PET-OMAD-S (machine-learned potential) run on Na2CuPS4 in I-4 finished: cell volume per atom = 20.4 Å³ per atom
r2SCAN+D3(BJ) run on ordered CdBe2S2.5Se0.5 in R3m, No. 160 finished: cell volume per atom = 17.9 Å³ per atom
DFT (PBEsol) run on ordered MgPbS0.5Se1.5 in P3m1, No. 156 finished: cell volume per atom = 30.8 Å³ per atom
DFT (r2SCAN) run on In2S in Cmcm finished: cell volume per atom = 24.7 Å³ per atom
DFT (PBEsol) run on Hf3CuN4 in Pm-3m, No. 221 finished: cell volume per atom = 11.0 Å³ per atom
DFT (PBEsol) run on TiPd2 in I4/mmm, -2% uniaxial strain along [001] finished: cell volume per atom = 14.8 Å³ per atom
DFT (r2SCAN) run on In3BP3Sb in Amm2, No. 38 finished: cell volume per atom = 23.8 Å³ per atom
PET-MAD-S 1.6 (machine-learned potential) run on PtRh in Pm-3m, No. 221 finished: cell volume per atom = 14.9 Å³ per atom
DFT (r2SCAN) run on SrKSb in F-43m, No. 216 finished: cell volume per atom = 42.9 Å³ per atom
hybrid DFT (HSE06) run on TaAgCl6 in R-3, No. 148, at 1 GPa finished: cell volume per atom = 25.1 Å³ per atom
DFT (r2SCAN) run on CuNaSc2O4 in R-3m, No. 166, 2 + 2 superlattice finished: cell volume per atom = 13.5 Å³ per atom
DFT (r2SCAN) run on NiAs-type MgTe in P63/mmc finished: cell volume per atom = 26.3 Å³ per atom; vs experiment: MgTe (P63mc): volume 33.00 Å³/atom (diffraction)
DFT (PBEsol) run on Ba2H3Br in P-3m1 finished: cell volume per atom = 20.7 Å³ per atom; vs experiment: volume 21.56 Å³/atom (diffraction)
DFT (PBEsol) run on ordered Ga0.75Al0.25P0.5As0.5 in P3m1, No. 156, +1.6% uniaxial strain along [1-100] finished: cell volume per atom = 21.6 Å³ per atom
hybrid DFT (HSE06) run on Sr6Ag3AlSn2 in C2, +2% uniaxial strain along [001] finished: cell volume per atom = 34.1 Å³ per atom
PET-OMAD-S (machine-learned potential) run on Ag2CdZrSe2Te2 in Fmm2 finished: cell volume per atom = 29.7 Å³ per atom
MACE-MPA-0 (machine-learned potential) run on CdPtW in P4/nmm, No. 129, -3% biaxial strain in the (001) plane finished: cell volume per atom = 16.6 Å³ per atom
DFT (r2SCAN) run on Cd4BeS5 in I-4m2, No. 119 finished: cell volume per atom = 22.9 Å³ per atom
DFT (PBEsol) run on CsHf2N3 in P-3m1 finished: cell volume per atom = 14.9 Å³ per atom
PET-MAD-S 1.6 (machine-learned potential) run on Ga2InSc3N6 in Pmmm, No. 47 finished: cell volume per atom = 11.0 Å³ per atom
SevenNet-l3i5+D3(BJ) (machine-learned potential) run on Cs4TlCl5 in I4 finished: cell volume per atom = 40.1 Å³ per atom
PET-OMAD-S (machine-learned potential) run on VNbTiN3 in Cm, No. 8 finished: cell volume per atom = 9.5 Å³ per atom
DFT (LDA) run on Nb2MoAu in Fm-3m finished: cell volume per atom = 16.6 Å³ per atom
hybrid DFT (HSE06) run on MnHgCl2 in C2/m, +1.6% biaxial strain in the (010) plane (remark: doubtful: it relaxed to a cell whose proportions differ from the given one's by over 8%) finished: cell volume per atom = 32.4 Å³ per atom